First-principles data

crystal & symmetry & case & functional & remark & result & expt. \\
\hline
FeAl$_{2}$ & I4/mmm & on the lattice of RuAl2 & DFT (PBE) & - & lowest optical phonon at the zone centre (negative if imaginary) 223.5 cm⁻¹ & - \\
GeHfO$_{4}$ & Cmmm & - & DFT (PBE) & - & bulk modulus 208 GPa & GeHfO4 (I41/a): bulk modulus 242 GPa \\
NbMoRu$_{6}$ & P4/mmm & +1% biaxial strain in the (001) plane & LAK & - & density of states within about 0.2 eV of the Fermi level 0.997 states/eV per atom & - \\
Ag$_{2}$Cu$_{3}$Se$_{4}$ & P$\bar{4}$3m & -0.8% biaxial strain in the (001) plane & DFT (PBEsol) & doubtful & density of states within about 0.2 eV of the Fermi level 0.725 states/eV per atom & - \\
MgTaNbO6 & P-421m & -1.5% biaxial strain in the (100) plane & r2SCAN meta-GGA & - & hole mass (harmonic mean over directions) 2.203 m_e & - \\
Cs2VO3F & Pnma & - & r2SCAN meta-GGA & - & magnetic moment 0.00 μB/atom & - \\
WVS2Te2 & P3m1 & +4.5% biaxial strain in the (0001) plane & DFT-LDA & - & magnetic moment 0.10 μB/atom & - \\
BaGeSi & R3m & - & PBE+D3 & - & volume 28.2 Å³/atom & - \\
WSTe & P6$_{3}$mc & - & HSEsol & - & calculated smallest direct gap 2.044 eV & - \\
SrGe$_{2}$Si$_{2}$ & P$\bar{3}$m1 & - & MACE-MPA-0 (machine-learned potential) & without LO-TO splitting & highest zone-center phonon 279 cm-1 & - \\
MgSc$_{2}$O$_{4}$ & I4/mmm & - & DFT (PBEsol) & - & electron effective mass 0.80 m_e & - \\
InGaAsI & P$\bar{6}$m2 & - & PET-OMat-S (machine-learned potential) & doubtful: it includes the strain energy of another functional's geometry & formation energy -0.17 eV/atom & - \\
NaLiTaNbO$_{6}$ & R3 & - & HSE06@PBE & - & calculated smallest direct gap 5.110 eV & - \\
VWN2 & P4/mmm & - & SevenNet-l3i5 (machine-learned potential) & - & elastic constant C11 439.0 GPa; elastic constant C12 483.2 GPa; elastic constant C13 316.2 GPa; elastic constant C33 583.3 GPa; elastic constant C44 -19.06 GPa & - \\
In$_{3}$ScN$_{4}$ & Pm & on the lattice of In3AlN4 & HSE06 hybrid DFT & - & calculated band gap 1.94 eV & - \\
ZrS$_{2}$ & P6$_{3}$mc & - & PBE+D3(BJ) & - & density 3.886 g/cm³; mean distance to the nearest neighbour 2.557 Å; lattice constant a 3.638 Å; lattice constant c 11.58 Å; mean distance from the Zr site to its 6 nearest neighbours 2.557 Å & ZrS2 (hexagonal, P-3m1): density 3.87 g/cm³ \\
LaPd$_{5}$ & P6/mmm & - & DFT (PBE) & - & volume 18.8 Å³/atom & volume 17.97 Å³/atom (diffraction) \\
MgCdZn2Se4 & P3m1 & - & HSE06@PBE & - & calculated band gap 1.75 eV & - \\
delafossite CuRhO2 & R-3m & -1.5% biaxial strain in the (0001) plane & DFT (PBEsol) & - & energy relative to the unstrained cell 3.808 meV/atom; mean in-plane stress, positive in tension -3.275 GPa & - \\
CuInGeSe4 & I-4 & -2% biaxial strain in the (001) plane & DFT (PBEsol) & - & volume 24.4 Å³/atom & - \\
MgCdHf2O6 & R3 & - & HSE06@PBE & - & calculated smallest direct gap 5.166 eV & - \\
Cs$_{2}$RbMn$_{2}$F$_{9}$ & P6$_{3}$/mmc & - & PBE+U & - & formation energy -2.89 eV/atom & - \\
willemite-II Si$_{3}$N$_{4}$ & - & - & DFT (PBE) & - & formation energy -1.00 eV/atom & Si3N4 (β, P63): formation enthalpy -852 kJ/mol \\
Co$_{6}$HfZr$_{2}$Si$_{6}$ & C2/m & - & CHGNet 0.3.0 (machine-learned potential) & - & volume 13.5 Å³/atom & - \\